Computed values

We ran LDA on hexagonal yttrium lutetium cobalt boride YLuCo6B4 in P6/mmm and found that its volume is 10.2 Å³ per atom.
We ran LDA on GaScN2 in P3m1 and found that its volume is 12.5 Å³ per atom.
We ran r²SCAN on orthorhombic tungsten niobium carbide WNbC2 in Imm2 and found that its volume is 11.0 Å³ per atom.
We ran PET-MAD-S 1.6+D3(BJ) (machine-learned potential) on rhombohedral GaBP2 in R3m (+3% biaxial strain parallel to (0001)) and found that its volume is 16.3 Å³ per atom.
We ran PBEsol on NiCuAl in I4mm and found that its volume is 11.7 Å³ per atom.
When trigonal ordered ZnS0.5Te0.5 in P3m1 (under an applied pressure of 2 GPa) is calculated with PET-OMat-S+D3(BJ) (machine-learned potential), the volume is 23.0 Å³ per atom.
When Be4TeSe3 in P-43m is calculated with PBEsol, the volume is 18.2 Å³ per atom.
When Ti2AlN MAX phase is calculated with PET-OMAD-S (machine-learned potential), the volume is 12.9 Å³ per atom.
As measured, AgReO4 (I41/a) has a volume of 14.18 Å³/atom (297 K, diffraction). We ran PBEsol on AgReO4 in I41/a and found that its volume is 13.5 Å³ per atom.
Experiment gives CdO (Fm-3m) a volume of 12.95 Å³/atom (diffraction). We ran LDA on wurtzite CdO in P63mc and found that its volume is 15.6 Å³ per atom.
As measured, InP (F-43m) has a volume of 25.41 Å³/atom (diffraction). We ran PBE on ZB InP and found that its volume is 26.4 Å³ per atom.
We ran PET-MAD-S 1.6 (machine-learned potential) on rock-salt HfC in Fm-3m and found that its volume is 12.5 Å³ per atom.